Simulation summary

crystal  space group  case  method  average volume per atom [Å3/atom]  observed
cubic NaBaZrBiO6  F-43m  +2.4% biaxial strain in the (001) plane  PET-MAD-S 1.6+D3(BJ) (machine-learned potential)  14.9  -
tetragonal Sr2ZrTiO6  I4/m  at 4 GPa  PET-OMAD-S (machine-learned potential)  12.4  -
AlInGa6As8  I-42m  +0.5% uniaxial strain along [100]  LDA  22.8  -
rock-salt TlBr  Fm-3m  -  PBE  39.6  TlBr (Pm-3m): volume = 31.52 Å³/atom (diffraction)
orthorhombic Ti2NiSi6  Immm  -  PBE  15.4  -
AlB2N3  P3m1  -  PBE  7.5  -
β-quartz SiO2  -  -1% biaxial strain in the (11-20) plane  r²SCAN+D4  13.5  unstrained SiO2 (P6222): volume = 13.23 Å³/atom (diffraction)
tetragonal Sc2BC2  I4/mmm  -  PET-OMAD-S (machine-learned potential)  11.5  -
orthorhombic NbW3S8  Pmm2  -1.2% uniaxial strain along [001]  GFN1-xTB (tight binding)  16.7  -
hexagonal Mn3Fe3SnGe  P-6m2  at 5 GPa  PBEsol  12.0  -
orthorhombic LiAuTe  Fddd  +3% uniaxial strain along [010]  PBE  27.1  -
hexagonal ordered Ge0.75Sn0.25  P63mc  -  GFN1-xTB (tight binding)  26.2  -
trigonal ordered In0.75Ga0.25Te  P3m1  -  PET-OMat-S+D3(BJ) (machine-learned potential)  33.7  -
cubic La3YN  Pm-3m  -  PBEsol  27.1  -
TiZrMoSi6  P2  -  r2SCAN  14.6  -
tetragonal PbAs2Sb2O9  I4/mmm  at 5 GPa  PBE  14.6  -